Q: What does PET-OMat-S (machine-learned potential) give for Co2LuLaSi2 (space group #74) (uniaxial [100] strain of +2.4%, laterally clamped) (remark: doubtful: it relaxed to a cell whose proportions differ from the given one's by over 8%)?
A: The min. optical phonon freq. at Γ (imag. as negative) is 81.62 cm^-1.

Task: estimate the Stillinger-Weber (force field) result for ZnS (space group #160) (+4.5% (0001) biaxial strain, out-of-plane dimension fixed).
Answer: min. optical phonon freq. at Γ (imag. as negative) 54.68 cm^-1

Q: What does PET-OMAD-S+D3(BJ) (machine-learned potential) give for In6P2As3Sb (space group P-4m2)?
A: The min. optical phonon freq. at Γ (imag. as negative) is 32.32 cm^-1.

Task: estimate the r2SCAN result for AuSiAs (space group R3m) (+3% uniaxial strain along [11-20], other dimensions held).
Answer: min. optical phonon freq. at Γ (imag. as negative) 85.77 cm^-1, mean electronic dielectric constant ε_∞ 10.94 and long-wavelength refractive index n_∞ averaged over polarisation directions 3.307

Q: What does HSE06 give for AlNaCs2Br6 (space group #225)?
A: The min. optical phonon freq. at Γ (imag. as negative) is 23.35 cm^-1.

Q: What does HSE06 give for CuAg2SbTe4 (space group #121)?
A: The min. optical phonon freq. at Γ (imag. as negative) is 35.18 cm^-1.

Task: estimate the PET-OMAD-S (machine-learned potential) result for Sb4AlNAs4 (space group I-4) (-0.5% uniaxial strain along [110]) (remark: doubtful: the cells may differ in a second way, such as a distortion that only some of them made, so their differences needn't come from the stated change).
Answer: min. optical phonon freq. at Γ (imag. as negative) 51.99 cm^-1

Task: estimate the MACE-MPA-0 (machine-learned potential) result for PdSc3O (space group #140).
Answer: min. optical phonon freq. at Γ (imag. as negative) -40.02 cm^-1

Task: estimate the HSE06 result for CdMgSeS (space group #25) (-2.25% equibiaxial strain in (001)).
Answer: min. optical phonon freq. at Γ (imag. as negative) 29.54 cm^-1

Q: What does HSE06 give for InPd (space group #221) (+0.75% [111] uniaxial strain)?
A: The min. optical phonon freq. at Γ (imag. as negative) is 131.8 cm^-1.

Q: What does SevenNet-l3i5 (machine-learned potential) give for Pd6GeSi2 (space group #174)?
A: The min. optical phonon freq. at Γ (imag. as negative) is 46.95 cm^-1.

Q: What does PET-OMAD-S (machine-learned potential) give for Na2SnZrTe4 (space group P2/m)?
A: The min. optical phonon freq. at Γ (imag. as negative) is 35.89 cm^-1.

Q: What does SevenNet-l3i5 (machine-learned potential) give for PrSF (space group P4/nmm)?
A: The min. optical phonon freq. at Γ (imag. as negative) is 84.25 cm^-1.

Q: What does r2SCAN give for NiPtGeSi (space group #25) (at 7.5 GPa)?
A: The min. optical phonon freq. at Γ (imag. as negative) is 136.2 cm^-1.

Q: What does HSEsol give for YScCu2Ga2 (space group P-3m1)?
A: The min. optical phonon freq. at Γ (imag. as negative) is 92.96 cm^-1.

Task: estimate the PET-OMat-S (machine-learned potential) result for Hg4MgSe4Te (space group #119) (+2.4% equibiaxial strain in (001)).
Answer: min. optical phonon freq. at Γ (imag. as negative) 20.70 cm^-1

Q: What does r2SCAN give for CuAl2-type FeGe2 (+0.8% equibiaxial strain in (110))?
A: The min. optical phonon freq. at Γ (imag. as negative) is 126.5 cm^-1.

Task: estimate the rVV10 result for 1T-PtS2 (+1.5% equibiaxial strain in (10-10)).
Answer: min. optical phonon freq. at Γ (imag. as negative) 268.5 cm^-1

Task: estimate the r2SCAN result for Nb2GaAl3 (space group R-3m) (at 3 GPa).
Answer: min. optical phonon freq. at Γ (imag. as negative) 107.2 cm^-1

Q: What does r2SCAN give for AlN (space group #160) (at 7.5 GPa)?
A: The min. optical phonon freq. at Γ (imag. as negative) is 144.8 cm^-1, the orientation-averaged phonon thermal conductivity at 300 K is 273.8 W/m-K, the κ_L perpendicular to c at 300 K is 301.0 W/m-K and the directionally averaged lattice thermal conductivity at 300 K without isotope scattering is 274.2 W/m-K.
In the lab, AlN (phase not stated) at ambient pressure shows a thermal conductivity of 266 W/(m K) (ceramic, 293 K, sintered with Y2O3 96 h at 1900 C, no grain boundary phase left, 0.04 wt% O, laser flash) and a thermal conductivity of 181 W/(m K) (ceramic, sintered with 8% YF3, yttrium aluminate second phase).

Task: estimate the HISS+SOC result for InSrLa2 (space group #123).
Answer: min. optical phonon freq. at Γ (imag. as negative) 41.04 cm^-1

Q: What does PET-OMAD-S (machine-learned potential) give for FeB-type HfSi (space group #62) (at 5 GPa)?
A: The min. optical phonon freq. at Γ (imag. as negative) is 112.9 cm^-1.

Task: estimate the LDA result for CoTe5 (space group P2/m) (at 3 GPa).
Answer: min. optical phonon freq. at Γ (imag. as negative) -53.77 cm^-1

Task: estimate the PBEsol result for α-Ge3N4.
Answer: min. optical phonon freq. at Γ (imag. as negative) 111.4 cm^-1, mean electronic dielectric constant ε_∞ 5.191, long-wavelength refractive index n_∞ averaged over polarisation directions 2.278 and n_e − n_o -0.011
As measured, Ge3N4 (Fd-3m) has a refractive index of 2.4 (Brillouin scattering combined with laser ultrasonics).

Q: What does MACE-MPA-0 (machine-learned potential) give for V3Nb2HfN6 (space group #149)?
A: The min. optical phonon freq. at Γ (imag. as negative) is 88.71 cm^-1.

Task: estimate the PET-OMat-S (machine-learned potential) result for NiCo3 (space group #221) (at 6 GPa).
Answer: min. optical phonon freq. at Γ (imag. as negative) 194.9 cm^-1

Task: estimate the HSE06 result for FeB (space group #187) (+2.25% (11-20) biaxial strain, out-of-plane dimension fixed).
Answer: min. optical phonon freq. at Γ (imag. as negative) 514.6 cm^-1

Task: estimate the PET-OMat-S (machine-learned potential) result for Al2SrS4 (space group #97) (+1.6% (110) biaxial strain, out-of-plane dimension fixed).
Answer: min. optical phonon freq. at Γ (imag. as negative) 49.79 cm^-1

Task: estimate the rev-vdW-DF2 result for As3BN4 (space group #215).
Answer: min. optical phonon freq. at Γ (imag. as negative) -184.5 cm^-1

Q: What does PBEsol give for MgCs2I2Cl2 (space group #139) (-2.25% [100] uniaxial strain)?
A: The min. optical phonon freq. at Γ (imag. as negative) is 34.56 cm^-1, the mean electronic dielectric constant ε_∞ is 3.302 and the long-wavelength refractive index n_∞ averaged over polarisation directions is 1.817.

Q: What does HISS give for Mn2VSi (space group #225) (at 7.5 GPa)?
A: The min. optical phonon freq. at Γ (imag. as negative) is 282.3 cm^-1.

Task: estimate the HISS result for ZnPd2Au (space group #123) (remark: doubtful: it relaxed to a cell whose proportions differ from the given one's by over 8%).
Answer: min. optical phonon freq. at Γ (imag. as negative) 62.59 cm^-1